Formula & Space group & System & Theory & Result & measured \\
\hline
NaYO$_2$ & No. 166 & - & GW (G0W0 from r2SCAN) & calculated bandgap energy 6.9 eV & - \\
hexagonal close-packed Y & - & NM calculation & r²SCAN & formation energy per atom 0.0 eV atom⁻¹ & - \\
mazorite (Ba$_3$(PO$_4$)$_2$) & - & - & r²SCAN & formation energy per atom -3.2 eV atom⁻¹ & formation enthalpy -992 kcal/mol (298 K) \\
LaOBr & No. 129 & - & DD-r2SCANH with spin-orbit coupling & calculated bandgap energy 6.1 eV & band gap 5.35 eV (powder, diffuse reflectance) \\
Na3VO4 & I-43m & - & r²SCAN & calculated density 3.05 g/cm3; formation energy with respect to competing phases 86 meV atom⁻¹; crystal binding energy relative to isolated atoms 4.67 eV atom⁻¹ & Na3VO4 (cubic): density 2.722 g/cm³ \\
Li$_3$PO$_4$ & No. 186 & - & r2SCAN+rVV10 & cell volume per atom 9 Å³ per atom & Li3PO4 (Pnma): volume 9.83 Å³/atom (diffraction) \\
GaAs (dopant: Mg, doping density: 10^18.5/cm³, growth: 800 °C at anion share 0.9) & - & - & VASP (PBEsol with hybrid band edges) & base-10 logarithm of the hole concentration per cm³ 18.48; acceptor ionisation energy 0.0203 eV; log10 of the compensating charge density in cm⁻³ 17.03; log₁₀ of the solubility C$_{sol}$ in cm⁻³ 18.85; dopant chemical potential relative to saturation -0.150 eV & - \\
(01$\bar{1}$2)-oriented CdI surface & No. 164 & - & r2SCAN+rVV10 & surface energy γ 0.2 J m-2 & - \\
antimony in GaN & - & - & VASP (HSE06 on PBE+U geometries) & energy of the defect level above the VB edge 1.189 eV; classical barrier for hole capture 0.581 eV; log10(c$_p$) -12.3 cm³/s; emission energy 1.78 eV & - \\
Gd$_3$Lu$_2$Pt$_2$Pb & No. 121 & - & r²SCAN & formation energy per atom -0.9 eV atom⁻¹ & - \\
WSe2, doped with 10^20.6 cm⁻³ Nb, grown at 1100 °C with anion share 0.6 and 10^0 bar of hydrogen, annealed at 700 °C & - & - & HSE06 with charged-cell correction & acceptor ionisation energy 0.139 eV & - \\
PrP$_5$ & No. 11 & - & r2SCAN, with faces that a learned potential relaxed and DFT didn't & E$_{form}$ of a 5 nm particle from MLFF-relaxed slabs not re-relaxed in DFT -0.491 eV atom⁻¹ & - \\